Simulation summary

La$_2$ZnGa$_2$ in C2/m, No. 12 by HSE06 hybrid DFT => density of states within about 0.4 eV of the Fermi level 0.482 states/eV per atom
LaYO$_3$ in Pmn2$_1$, No. 31 by HSE06 hybrid DFT => formation energy -3.55 eV per atom
PbCdSnS$_3$ in P3m1, No. 156, (11$\bar{2}$0) surface, 6.0 Å thin film by r²SCAN+rVV10 => ionization energy 4.88 eV
Sr$_5$MgIn$_4$ in P4/mmm, No. 123, (110) surface, 11.4 Å thin film by HSE12s (remark: doubtful: it includes the strain energy of another functional's geometry) => surface energy 0.53 J/m²
TiTa$_4$Nb$_5$ in P4/mmm, No. 123, (110) surface, 9.3 Å thin film by r²SCAN+SOC => work function 4.72 eV
Sc$_2$SiSe in Cmcm, No. 63, (001) surface, 3.7 Å thin film by HSE06 hybrid DFT => work function 3.33 eV
Nb2VIr5 in Amm2 by DFT-LDA => magnetic moment 0.00 μB per atom
Bi$_2$Sb$_2$S$_3$Te$_3$ in P2/m, No. 10, sheet, 1 monolayer by rVV10 => ionization energy 5.33 eV
α-cristobalite SiO$_2$, Se substitutional on Si, 1 out of 8 by r2SCAN meta-GGA => substitution energy 8.61 eV
Ga$_5$Al$_3$Sb$_8$ in Cm, No. 8 by WC => calculated widest gap near the Fermi level 0.398 eV, calculated gap between filled and empty levels 0.398 eV
MgAlNO in Pca21 by r2SCAN meta-GGA => formation energy -2.22 eV per atom
SrHOI in P6$_3$mc, No. 186, neutral missing H atom, cell size N$_{atoms}$ = 32 by HSE06 hybrid DFT => calculated widest gap near the Fermi level 2.700 eV, calculated gap between filled and empty levels 1.753 eV, net spin moment of the cell 1 μB, largest spin moment on one atom 0.905 μB
TiNbMo in P3m1 by PET-OMAD-S (machine-learned potential) => elastic constant C44 60.76 GPa, Poisson's ratio (Hill average) 0.364, longitudinal speed of sound in a polycrystal 5.284 km/s, transverse speed of sound in a polycrystal 2.443 km/s, elastic Debye temperature 323.9 K
MoRuNi, (010) film, about 8 Å thick, orientation given in the ordered crystal's axes, with copper in place of the outermost nickel by DFT-LDA => work function 4.88 eV
Mg2Cd5HgS8 in Fmm2 by vdW-DF2 => volume 27.0 Å³ per atom
Nb$_2$V$_2$C$_3$ in C2/m, No. 12, (001) surface, 5.0 Å thin film by r²SCAN+SOC (remark: doubtful: it includes the strain energy of another functional's geometry) => surface energy 2.39 J/m²
Mg2ZrO4 in C2/m, neutral O vacancy (next to 2 Mg and 2 Zr), 42-atom cell, from the pure elements by optB88-vdW (remark: doubtful: it includes the strain energy of another functional's geometry) => formation energy 6.84 eV
CoPt$_2$Cu$_2$ in R3m, No. 160, (11$\bar{2}$0) surface, 5.3 Å thin film by DFT (PBEsol) => work function 4.89 eV
Ru$_2$CuAl$_3$ in P4/mmm, No. 123, (110) surface, 8.6 Å thin film by r2SCAN meta-GGA => mean distance to the nearest neighbour 2.521 Å, distance between the film's outermost nuclei 6.553 Å, shortest distance between two atoms 2.453 Å
GaAlSb$_2$ in I$\bar{4}$2d, No. 122 by GW (G0W0@HSE06) => calculated widest gap near the Fermi level 1.321 eV, calculated gap between filled and empty levels 1.321 eV
Ca2Rh4NiB4 in Fmmm by DFT-LDA (remark: doubtful: the average over energy may be far from the value at the Fermi level itself, and can even change the other way) => density of states within about 0.4 eV of the Fermi level 0.197 states/eV per atom
Zr$_5$GaIn$_2$ in I4/mcm, No. 140 by r2SCAN meta-GGA => density of states within about 0.4 eV of the Fermi level 1.012 states/eV per atom
In2AsBi in I-42d, (110) surface, 4.6 Å film by DFT (PBEsol) => calculated band gap 1.10 eV
C15 TiCo$_2$ in Fd$\bar{3}$m, No. 227, Be substitutional on Co, dopant: Be, 25% by r2SCAN meta-GGA => density of states within about 0.4 eV of the Fermi level 0.942 states/eV per atom
Zr$_3$In$_2$Al in P4/mmm, No. 123 by DFT (PBEsol) => volume 20.4 Å³ per atom
FePd$_3$ in I4/mmm, No. 139 by HSE06 hybrid DFT => density of states within about 0.4 eV of the Fermi level 0.397 states/eV per atom, spin polarisation near the Fermi level -49.60 %, largest spin moment on one atom 3.820 μB; vs observed: FePd3 (ordered AuCu3 type, Pm-3m): ordered moment 2.73 μB (for Fe)
Sc$_7$GaN$_8$ in C2/m, No. 12, neutral missing Sc atom (site 2 of 4), cell size N$_{atoms}$ = 32 by r²SCAN+D3(BJ)-ATM (remark: doubtful: the moment doesn't fit the electron count, so bands are partly filled on this k-mesh) => net spin moment of the cell 1.611 μB, largest spin moment on one atom 0.328 μB
TiMo$_2$S$_3$Se$_3$ in Cm, No. 8, sheet, 1 monolayer by r²SCAN+rVV10 => calculated smallest direct gap 0.496 eV
FeAsO$_4$ in Pmn2$_1$, No. 31 by TASK (remark: not the ground state) => largest spin moment on one atom 4.279 μB; vs observed: FeAsO4 (P21/c): ordered moment 4.01 μB (for Fe, 4.2 K, time-of-flight neutron powder diffraction)
Y2Au3Al4Sn in P-4m2, neutral Al vacancy (site 1 of 3), 40-atom cell by r2SCAN meta-GGA => density of states within about 0.4 eV of the Fermi level 0.353 states/eV per atom
Sc6Sn2O in P-3m1, neutral Sc-on-Sn antisite, 27-atom cell by AM05 => density of states within about 0.4 eV of the Fermi level 1.083 states/eV per atom
RbTl$_4$AgO$_2$S in P4/mmm, No. 123 by MACE-MPA-0 (machine-learned potential) => formation energy -0.46 eV per atom